DFT results

PET-OMat-S (machine-learned potential) predicts that Pb2MgSeTe2 [#139] has an elastic stiffness constant C44 of 13.43 GPa, a ν (Hill average) of 0.239, a polycrystalline longitudinal elastic wave velocity v_l of 3.017 km/s, a v_t (polycrystal) of 1.767 km/s and a Debye temperature from elastic constants of 184.1 K. HSE06+D3(BJ) gives C12H4Br4O2 [#14] (at 4 GPa) an average volume per atom of 12.2 Å³ per atom. Experimentally, C12H4Br4O2 (P21/c) at ambient pressure has a volume of 14.55 Å³/atom (100 K, diffraction). HSE06 gives ordered TaW0.8Mo0.2 [#123] (remark: without LO-TO splitting) a maximum zone-center phonon frequency (no LO-TO splitting) of 232 cm⁻¹. vdW-DF-C09 predicts that ordered W0.5Mo0.5O3 [#160] (-1% biaxial strain in the (0001) plane) has a harmonic average of the effective mass of holes over crystal directions of 1.588 m₀. HSE06+D3(BJ) predicts that C14H12O8S4 [#2] (at 1.5 GPa) has a calculated energy band gap of 1.45 eV. LDA gives CoPd [#51] (at 20 GPa) a magnetic moment of 1.06 μB/atom. When CoPd (alloy, Fm-3m) at ambient pressure is measured, the saturation moment per atom is 1.165 μB (magnetic induction). DD-RSH-CAM gives C14H20CuF12N2O2 [#13] a magnetic moment of 0.02 μB/atom. PBEsol predicts that La4Sn3 [R-3] has a formation energy from the elements of -0.76 eV/atom.